Computed values

Q: What does HSE06@PBE give for α-LiAlO2 [R-3m] (+1.5% biaxial strain in the (0001) plane)?
A: The calculated energy gap is 7.87 eV.

Q: What does MS2 give for cubic perovskite PbTiO₃ (at a pressure of 8 GPa)?
A: The calculated direct band gap is 1.831 eV.

Task: estimate the GW (G0W0@PBE) result for InGaO₃ [No. 155].
Answer: calculated direct band gap 3.281 eV
Measurements on InGaO3 (β-Ga2O3 type, C2/m) find a band gap of 3.3 eV (approximate).

Task: estimate the r2SCAN result for Sr₂PbZrO₆ [No. 225] (at a pressure of 7.5 GPa).
Answer: softest optical mode frequency at q = 0 (negative if unstable) -204.3 1/cm

Task: estimate the PBE result for ScLaBiAlO₆ [No. 146].
Answer: m_e* 0.47 m_0

Task: estimate the PBE result for 4H-ZnS [No. 186] (ε_biax = +0.8% in the (0001) plane).
Answer: static dielectric constant 9.5
Experimentally, unstrained ZnS (F-43m) has a static permittivity of 8.9 (300 K, oscillator fit to infrared reflectivity).

Task: estimate the SCAN result for B2 CoTi.
Answer: density of states within about 0.2 eV of the Fermi energy 0.531 states/eV per atom, mean Fermi velocity ⟨v_F⟩ 4.508 10⁵ m/s and maximum site-projected spin moment 1.385 μB

Task: estimate the r2SCAN result for an atomically thin sheet of MoReTe₄.
Answer: density of states within about 0.2 eV of the Fermi energy 0.339 states/eV per atom

Task: estimate the CHGNet 0.3.0 (machine-learned potential) result for TaCrC₂ [No. 187] (at a pressure of 10 GPa).
Answer: V/N 11.1 Å³ per atom

Task: estimate the GFN1-xTB (tight binding) result for Ga5As4Sb [Imm2] (+0.5% biaxial strain in the (010) plane).
Answer: V/N 25.2 Å³ per atom

Q: What does PET-MAD-S 1.6+D3(BJ) (machine-learned potential) give for Ga4AlN5 [I-4]?
A: The V/N is 11.1 Å³ per atom.

Q: What does PBE give for SnC [No. 160] (ε_biax = +0.75% in the (0001) plane)?
A: The m_e* is 0.06 m_0.

Task: estimate the PBE result for Li₃ScAs₂Mo₂O₁₄ [No. 2] (in the unit cell of Li₃AlAs₂Mo₂O₁₄).
Answer: nearest-neighbor distance averaged over all atoms 1.793 Å and mean Sc-site bond distance (CN = 6) 2.074 Å

Q: What does PBE give for Al₄PN₃ [No. 215]?
A: The Hill-averaged shear modulus G_H is 84.07 GPa, the VRH Young's modulus is 212.3 GPa, the c11 is 220.0 GPa, the c12 is 113.5 GPa, the c44 is 114.2 GPa and the polycrystalline Poisson's ratio ν (Hill average) is 0.263.

Task: estimate the WC result for a sheet of H2FeO2 (+1% biaxial strain in its plane) (remark: without LO-TO splitting).
Answer: maximum zone-center phonon frequency (no LO-TO splitting) 3698 1/cm

Q: What does PBEsol give for HfSi₂C₃ [No. 36]?
A: The K_0 is 198 GPa.